DFT results

Formula	Space group	Case	measured	Method	Remark	Theoretical Eg [eV]
orthorhombic Si3GeSn2	Imm2, No. 44	-	-	GGA-PBEsol	doubtful: the gap is so narrow that the bands may be crossed or inverted	0.10
CsCl-type ScAg	-	-	-	WC	-	0.00
rhombohedral cadmium diiodide (CdI2)	R-3m, No. 166	2D sheet, 1L nanosheet	bulk CdI2 (phase not stated): band gap = 3.5 eV	PBE+D3	-	2.52
indium monoantimonide (InSb)	-	(110)-oriented surface, 11.5 Å slab	bulk InSb (cubic, F-43m): band gap = 0.18 eV (300 K)	optB88-vdW	-	0.55
CoAl	P-6m2	(11-20) surface, 5.4 Å film	bulk CoAl (Pm-3m): band gap = 0 eV (metallic, no gap)	GGA-PBEsol	-	0.00
orthorhombic CuCoFe2	Pmmm, No. 47	(110)-oriented surface, 8.3 Å slab	-	GGA-PBEsol	-	0.00
ZrBeB	-	(11-20) surface slab, ≈8-Å-thick layer with the outermost Be substituted by Ti, indices in the ordered crystal's lattice basis	-	GGA-PBEsol	-	0.00
Al2PAs	P3m1	-	-	HSE	-	2.42
monoclinic WNbSe4	C2/m, No. 12	2D sheet, layer count 2	-	rev-vdW-DF2	-	0.00
monoclinic hafnium zirconate (HfZrO4)	P2_1/c, No. 14	-	-	HSE	-	5.30
Y2C electride	R-3m	(11-20) surface, 7.2 Å film	bulk Y2C (R-3m): band gap = 0 eV (metallic, no gap)	GGA-PBE	-	0.00
hexagonal dinickel phosphide (Ni2P)	P-62m, No. 189	(10-10)-oriented surface, 10.1 Å slab	bulk Ni2P (P-62m): band gap = 0 eV (metallic, no gap)	r²SCAN	-	0.00
vacancy-ordered double perovskite rubidium hexachlorostannate(IV)	Fm-3m, No. 225	-	optical gap = 4.42 eV (powder, diffuse reflectance)	HSE06@PBE	-	3.83
orthorhombic SnSiO4	Pmn2_1, No. 31	(100)-oriented surface, 7.4 Å slab	-	PBE0@PBE	-	2.98
tetragonal PtNiTi2Si2	P-4m2, No. 115	-	-	PBE0	-	1.47
K4CdAs2	R-3m	-	-	GGA-PBEsol	-	0.65
orthorhombic cesium strontium bromide (CsSrBr3)	Pnma, No. 62	(001)-oriented surface, 8.1 Å slab	-	HSE06@PBE	-	5.30
monoclinic Pb3MgI8	P2/m, No. 10	2D sheet, layer count 2	-	PBE+D3	-	2.52
CuPt-ordered GaInAs2	-	(11-20)-oriented surface, 6.3 Å slab	Ga0.5In0.5As (alloy): band gap = 0.8 eV (polycrystal, 100 K, direct, n = 5e16 to 2.5e18 cm-3, photoconductivity)	GGA-PBEsol	-	0.42
rhombohedral CdPbS2	R-3m, No. 166	(11-20)-oriented surface, 8.0 Å slab	-	HSE06@PBE	-	2.02
monoclinic Co4ZrCaSi4	C2/m, No. 12	-	-	GGA-PBEsol	-	0.00
strontium dihydride (SrH2)	-	(111) surface slab, about 10 Å thick, with bromine in place of the outermost hydrogen	-	r²SCAN	-	2.38
tetragonal MgPbO2	P4/nmm, No. 129	-	-	GGA-PBE	-	1.80
orthorhombic SnGeO4	Cmmm, No. 65	(010)-oriented surface, 10.0 Å slab	-	SCAN	-	1.12
tetragonal molybdic anhydride (MoO3)	P4/nmm, No. 129	-	MoO3 (orthorhombic layer structure, Pbnm, Pnma): band gap = 3.05 eV (298 K)	r²SCAN	doubtful: the gap is so narrow that the bands may be crossed or inverted	0.11
monoclinic carborundum (SiC)	C2/m, No. 12	(100)-oriented surface, 5.0 Å slab	bulk SiC (3C): band gap = 2.3 eV (indirect; same value listed for 0 K and room temperature)	GGA-PBEsol	-	0.00
In4AlAs2Sb3	R3m	-	-	r²SCAN	-	0.00
LiScTe2	R3m	-	-	HSE	-	2.09
orthorhombic PtPd3S4	Fmmm, No. 69	-	-	r²SCAN+rVV10	doubtful: the gap is so narrow that the bands may be crossed or inverted	0.02
chalcopyrite ZnSiAs2	I-42d	-	band gap = 1.75 eV	r²SCAN	-	1.43
Ge2SSe	P21/m	sheet, 1 layer	bulk Ge2SSe (alloy, Pnma): band gap = 1.38 eV (polarised absorption and photoreflectance)	DFT-LDA	-	0.95
rhombohedral SnGeSTe	R3m, No. 160	(11-20)-oriented surface, 6.2 Å slab	-	GGA-PBEsol	-	0.35